Calculated properties

Formula & Space group & System & Method & Result & measured \\
\hline
B$_{2}$CNb$_{2}$ & P$\bar{3}$m1 & - & DFT-r2SCAN & relative width of the superconducting gap distribution on the Fermi surface (r2SCAN functional) 41 %; r2SCAN superconducting coherence length in the clean limit 74 nm; London magnetic penetration depth of the defect-free crystal from r2SCAN 51 nm; λ⟨ω²⟩ (r2SCAN) 1234 meV²; ω$_{log}$ (r2SCAN) 31.8 meV; thermodynamic critical field H$_{c}$ at 0 K 68 mT & - \\
Ti2WO6 & Cm & - & r2SCAN+U & mass per unit volume 6.37 g/cc; ΔE vs. competing phases 17 meV/atom & - \\
Au$_{3}$InO$_{6}$ & R$\bar{3}$m & - & DFT-r2SCAN & total magnetic moment per atom 0.00 μ_B/atom & - \\
delafossite CuInO2 & R-3m & temperature: 300, grain: 50 & r2SCAN+U & κ$_{L}$ along c at room temperature (r2SCAN+U, phonon BTE) 38.28 W/mK; ratio of polycrystalline (50 nm grains) to single-crystal lattice thermal conductivity at room temperature in r2SCAN+U 35 % & - \\
CN$_{2}$Zn & I$\bar{4}$2d & - & DFT-r2SCAN & total magnetic moment per atom 0.00 μ_B/atom & - \\
BiF$_{6}$Ru & R$\bar{3}$ & - & DFT-HSE06 & Δn at 193 nm (HSE06 bands) 0.215; n(193 nm, HSE06) 2.07 & - \\
MgMoO$_{4}$ & R$\bar{3}$c & - & DFT-r2SCAN & atomic volume 14.9 Å³ per atom & MgMoO4 (C2/m): volume = 13.23 Å³/atom (293 K, diffraction) \\
NbTe$_{3}$ & Cmcm & - & vdW-DF3-opt2 & mass per unit volume 7.52 g/cc; ΔE vs. competing phases 0 meV/atom; Fermi-level density of states 0.48 per eV per atom & - \\
N$_{3}$Na & C2/m & - & DFT-HSE06 & calculated bandgap energy 5.43 eV & - \\
BrGeSi & P6$_{3}$/mmc & - & rev-vdW-DF2 & total magnetic moment per atom 0.00 μ_B/atom & - \\
MnSe & P6$_{3}$/mmc & - & DFT-r2SCAN & E$_{form}$ -0.91 eV/atom & MnSe (α, Fm-3m): formation enthalpy = -171.5 kJ/mol (298.15 K) \\
KAgAl2Te4 & I41/acd & - & DFT-r2SCAN & total magnetic moment per atom 0.00 μ_B/atom & - \\
BiNb$_{3}$NiO$_{13}$Pb$_{3}$ & Pc & temperature: 300 & DFT-r2SCAN & four-phonon scattering fraction for heat-carrying modes at room temperature from the Boltzmann transport equation with r2SCAN 17.1 %; phonon mean free path at 50% cumulative lattice thermal conductivity at room temperature (BTE, r2SCAN) 14.0 nm & - \\
Fe$_{9}$Sn(001) surface & P4/m & - & DFT-r2SCAN & γ$_{surf}$ 1.94 J/m2 & - \\
CuGa$_{2}$Zn$_{3}$ & P4/mmm & - & DFT-r2SCAN & total magnetic moment per atom 0.00 μ_B/atom & - \\
AuCuO$_{2}$ & P2$_{1}$/c & temperature: 600, bands: hse06, carriers: holes, doping: 19 & r2SCAN's bands fitted to HSE06's (with spin-orbit coupling) & E$_{g}$ used (HSE06+SOC) 1.19 eV & - \\